DFT results

bond-order (force field) run on CdZn3Te4 (R3m, No. 160), +4.5% uniaxial strain along [11-20] finished: ΔE vs. the undeformed cell = 7.505 meV atom⁻¹, uniaxial stress σ (positive in tension) = 1.963 GPa
DFT-PBEsol run on KBC (P-6m2, No. 187) finished: single-crystal elastic constant C44 = 49.03 GPa, Poisson's ratio (Voigt–Reuss–Hill average) = 0.185, v_L (polycrystal) = 9.235 km/s, aggregate shear-wave velocity V_S = 5.739 km/s, Debye temperature (elastic) = 839.8 K
HISS run on scheelite LuNbO4 finished: theoretical lowest direct bandgap = 6.391 eV
PET-MAD-S 1.6 (machine-learned potential) run on Pb3SiCl2 (C2/m, No. 12) finished: highest Gamma-point phonon wavenumber of the calculated cell = 305.9 cm-1
DFT-PBEsol run on AuSn (R-3m, No. 166) finished: atomic volume = 22.3 Å^3/atom [lab value: AuSn (P63/mmc): volume 22.35 Å³/atom (diffraction)]
PET-MAD-S 1.6 (machine-learned potential) run on Mg2Cd3SeTe4 (R3m, No. 160) finished: Voigt–Reuss–Hill shear modulus = 12.96 GPa, polycrystalline Young's modulus (Hill) = 34.95 GPa, single-crystal elastic constant C11 = 59.42 GPa, single-crystal elastic constant C12 = 29.04 GPa, single-crystal elastic constant C13 = 26.15 GPa, single-crystal elastic constant C33 = 64.40 GPa
DFT-HSE06 run on CsZnP (P63/mmc) finished: lowest optical phonon frequency at Γ (imaginary shown as negative) = 41.19 cm-1
BEEF-vdW run on LiGeAs (R-3m, No. 166), on the lattice of LiSnAs finished: theoretical E_gap = 0.00 eV